{"formula": "(100)-oriented CaIr2GaSi surface", "sg": "P4/nmm", "case": "4.1 Å thick", "xc": "r²SCAN+SOC", "calculated band gap [eV]": 0.0}
{"formula": "Y3PtAl3Si2", "sg": "P-62m", "case": "(10-10) surface, 5.9 Å film", "xc": "DFT (r2SCAN)", "calculated band gap [eV]": 0.0}
{"formula": "Rb5AuO2Te", "sg": "P4/mmm", "xc": "OFR2", "calculated band gap [eV]": 1.2}
{"formula": "CaIrPtSi2", "sg": "P4/nmm", "xc": "hybrid DFT (HSE06)", "calculated band gap [eV]": 0.0}
{"formula": "GaNbO4 (gallium orthoniobate)", "sg": "P2/c", "case": "(010) facet, 16.7 Å thick", "xc": "WC", "calculated band gap [eV]": 2.9}
{"formula": "(101)-oriented Zr4IrPt surface", "sg": "P4/mcc", "case": "4.2 Å thick", "xc": "DFT-PBEsol", "calculated band gap [eV]": 0.0}
{"formula": "KCaBrI2", "sg": "P21/m", "xc": "MVS", "calculated band gap [eV]": 4.8}
{"formula": "MoSeTe", "sg": "Pnnm", "xc": "HSE06+D3", "calculated band gap [eV]": 1.3}
{"formula": "Sc3Zr", "sg": "P4/mmm", "case": "(110) surface, 4.5 Å film", "xc": "hybrid DFT (HSE06)", "calculated band gap [eV]": 0.0}
{"formula": "RuIrCu3Al5", "sg": "Cm", "xc": "r²SCAN+SOC", "calculated band gap [eV]": 0.0}
{"formula": "KAuSe2", "sg": "P4/mbm", "xc": "DFT (r2SCAN)", "calculated band gap [eV]": 1.0}
{"formula": "BaAl2Te4", "sg": "P4/nbm", "xc": "BEEF-vdW", "calculated band gap [eV]": 1.7}
{"formula": "Y4SiAs2Se", "sg": "I-4m2", "xc": "hybrid DFT (HSE06)", "calculated band gap [eV]": 0.0}
{"formula": "(311)-oriented Cu3Au-type Ni3In surface", "case": "6.7 Å thick", "xc": "HISS", "calculated band gap [eV]": 0.0, "lab value": "bulk Ni3In (P63/mmc): band gap 0 eV (a metal, no gap)"}
{"formula": "(001)-oriented Rh4Ni surface", "sg": "Immm", "case": "6.6 Å thick", "xc": "MS0", "calculated band gap [eV]": 0.0}
{"formula": "ordered Ti2Mo0.5W0.5P2", "sg": "P4/m", "xc": "hybrid DFT (HSE06)", "calculated band gap [eV]": 0.0}